When orthorhombic zinc silicon nitride in Pna2$_1$ (strained +3% in shear between [001] and [100]) is calculated with MS-B86bl, the hole mass (harmonic mean over directions) is 1.176 m_e.
We ran mBJ on TiSiO4 in Cmmm and found that its hole mass (harmonic mean over directions) is 2.039 m_e.
When GaInPAs in Pmm2 (-0.8% (001) biaxial strain) is calculated with r2SCAN, the hole mass (harmonic mean over directions) is 0.139 m_e, the energy relative to the unstrained cell is 1.081 meV/atom and the mean in-plane stress, positive in tension is -0.872 GPa.
We ran PBEsol on CsIH6 in R-3m and found that its hole mass (harmonic mean over directions) is 0.531 m_e and its median energy of the optical transitions is 3.535 eV.
When thorium nitride fluoride (ThNF) in R$\bar{3}$m is calculated with PBEsol, the hole mass (harmonic mean over directions) is 1.108 m_e, the shear modulus (Hill average) is 66.22 GPa, the Young's modulus (Hill average) is 172.7 GPa, the elastic constant C11 is 251.2 GPa and the elastic constant C12 is 118.8 GPa.
When P4SO6 in P21/c (at 3 GPa) is calculated with rMGGAC, the hole mass (harmonic mean over directions) is 0.724 m_e.
When C$_{20}$H$_{20}$S$_2$ in P$\bar{1}$ (at a pressure of 0.5 GPa) is calculated with HSE06+D3 (remark: doubtful), the hole mass (harmonic mean over directions) is 3.097 m_e.
When carbon disulfide (CS$_2$) in P4$_2$/mnm is calculated with LDA (remark: doubtful), the hole mass (harmonic mean over directions) is 0.971 m_e.
We ran rVV10 on C$_4$H$_9$N$_7$ in P2$_1$/m (at a pressure of 2 GPa) (remark: doubtful) and found that its hole mass (harmonic mean over directions) is 8.050 m_e.
When zinc diphosphide (ZnP$_2$) in Pna2$_1$ (at a pressure of 20 GPa) is calculated with r2SCAN, the hole mass (harmonic mean over directions) is 0.356 m_e. Measurements on ZnP2 (P21/c) at ambient pressure find a hole mass of 4.27 m_e (along a, exciton reflectivity and transmission spectra).
We ran rev-vdW-DF2 on CdGe$_2$Br$_6$ in C2/m and found that its hole mass (harmonic mean over directions) is 1.106 m_e and its median energy of the optical transitions is 4.974 eV.
When C$_{10}$H$_{12}$O$_8$ in P$\bar{1}$ (at a pressure of 6 GPa) is calculated with BLYP+D3, the hole mass (harmonic mean over directions) is 3.349 m_e.